Calculated properties

compound & symmetry & case & lab value & method & remark & result \\
\hline
trigonal zinc oxide ZnO & P3m1, no. 156 & +2.4% uniaxial strain along [11-20], other dimensions held & unstrained ZnO (P63mc): band gap 3.44 eV (0 K, direct) & DD-RSH-CAM & - & calculated smallest direct gap 3.107 eV; median energy of the optical transitions 10.98 eV \\
tetragonal magnesium gold indium sulfide Mg₂AuInS₄ & I4̄2m, no. 121 & +3% biaxial strain in the (001) plane, other dimensions held & - & r2SCAN+D3(BJ) & - & calculated smallest direct gap 1.435 eV \\
monoclinic AsInS & C2/m, no. 12 & - & - & r2SCAN & - & calculated smallest direct gap 1.695 eV \\
monoclinic As₂Ba₄NPZn₂ & Pm, no. 6 & -1.5% biaxial strain in the (001) plane & - & r2SCAN50 & - & calculated smallest direct gap 3.292 eV \\
In2AlGaSe6 & P1 & +2.25% uniaxial strain along [001], other dimensions held & - & PBEsol0 & - & calculated smallest direct gap 2.533 eV \\
monoclinic Cl₂CrO₂ & P2₁, no. 4 & at 1 GPa & - & r2SCAN+D3(BJ) & - & calculated smallest direct gap 2.326 eV \\
triclinic BrCu₂Ga₄IS₆ & P1, no. 1 & at 6 GPa & - & HSE06 & - & calculated smallest direct gap 2.411 eV \\
chalcopyrite InLiTe₂ & - & - & band gap 1.46 eV (chalcopyrite) & HSE06@PBE & - & calculated smallest direct gap 2.211 eV \\
PtI2Br & C2/c & +2% biaxial strain in the (001) plane & - & HSE06 & - & calculated smallest direct gap 1.078 eV \\
CS14 & R-3m & at 8 GPa & - & TASK & - & calculated smallest direct gap 2.684 eV \\
Pb2SBr2 & R-3m & - & - & rev-vdW-DF2 & - & calculated smallest direct gap 1.411 eV \\
trigonal AsBrSe & P3m1, no. 156 & - & - & HSE06+D3 & - & calculated smallest direct gap 1.825 eV; median energy of the optical transitions 4.330 eV \\
monoclinic tin oxide Sn₃O₄ & P2₁/c, no. 14 & +1.5% uniaxial strain along [001], other dimensions held & - & HSE06 & - & calculated smallest direct gap 2.739 eV \\
tetragonal lanthanum niobium oxide LaNbO₄ & I4₁/amd, no. 141 & - & LaNbO4 (monoclinic fergusonite, C2/c): band gap 4.35 eV (powder, UV-vis diffuse reflectance) & HSE06 & - & calculated smallest direct gap 5.836 eV \\
SnSe & I4/m & - & SnSe (Pnma): smallest direct gap 1.3 eV & PBEsol & - & calculated smallest direct gap 1.031 eV \\
trigonal Hf₂Pt₂S₃Se₅ & P3m1, no. 156 & -1% uniaxial strain along [1-100] & - & HSE06+D3 & - & calculated smallest direct gap 1.657 eV; energy relative to the unstrained cell 1.016 meV/atom; uniaxial stress, positive in tension -1.381 GPa \\
triclinic C₂₀H₁₆Br₂ & P1̄, no. 2 & +0.8% biaxial strain in the (001) plane & - & rVV10 & - & calculated smallest direct gap 2.945 eV \\
Te2SeSO8 & Cm & -2.4% uniaxial strain along [100], other dimensions held & - & DD-r2SCANH & - & calculated smallest direct gap 5.295 eV \\
rhombohedral Ge₄Se₃Te & R3m, no. 160 & - & - & HSE06 & - & calculated smallest direct gap 1.365 eV \\
MgPb3S2SeTe & I4mm & - & - & r2SCAN0 & - & calculated smallest direct gap 2.155 eV; median energy of the optical transitions 4.580 eV \\
monoclinic lead zinc selenide PbZnSe₂ & C2/m, no. 12 & - & - & HSE06 & - & calculated smallest direct gap 1.383 eV \\
orthorhombic O₂Si & P2₁2₁2₁, no. 19 & -1% biaxial strain in the (010) plane & unstrained O2Si (P42/mnm): optical gap 8.75 eV (single crystal, 290 K, optical absorption threshold) & HSE06 & - & calculated smallest direct gap 7.569 eV \\
rhombohedral C₆H₁₈B₃Cl₆N₃Si₃ & R3c, no. 161 & - & - & DD-RSH-CAM & - & calculated smallest direct gap 8.902 eV \\
Sr2PtNiO6 & R-3 & -1% biaxial strain in the (11-20) plane & - & HSE06 & - & calculated smallest direct gap 0.897 eV \\
antifluorite ORb₂ & Fm3̄m, no. 225 & at 1 GPa & - & HSE06 & - & calculated smallest direct gap 3.487 eV \\
scheelite-type AsLaO₄ & - & - & - & HSE06 & - & calculated smallest direct gap 6.254 eV; hole mass (harmonic mean over directions) 2.485 m_e \\
orthorhombic yttrium scandium indium nitride YScInN₃ & Imm2, no. 44 & +1.5% uniaxial strain along [001] & - & HSE06 & - & calculated smallest direct gap 2.587 eV \\
tetragonal SiSn & I4̄, no. 82 & +1.6% biaxial strain in the (001) plane & - & GLLB-SC & - & calculated smallest direct gap 1.130 eV \\
monoclinic magnesium cadmium chloride MgCdCl₂ & C2/m, no. 12 & - & - & r2SCAN+rVV10 & doubtful: the gap is so narrow that the bands may be crossed or inverted & calculated smallest direct gap 0.970 eV \\
InGeS3 & C2/m & at 1 GPa & - & GW (G0W0 from HSE06) & - & calculated smallest direct gap 2.401 eV \\
C8H10P2 & P21/c & - & - & HISS & - & calculated smallest direct gap 4.952 eV \\
monoclinic Al₄Ga₂N₃P₃ & Cm, no. 8 & +2% biaxial strain in the (100) plane, other dimensions held & - & HSE06 & - & calculated smallest direct gap 1.206 eV; energy relative to the unstrained cell 11.14 meV/atom; mean in-plane stress, positive in tension 5.750 GPa \\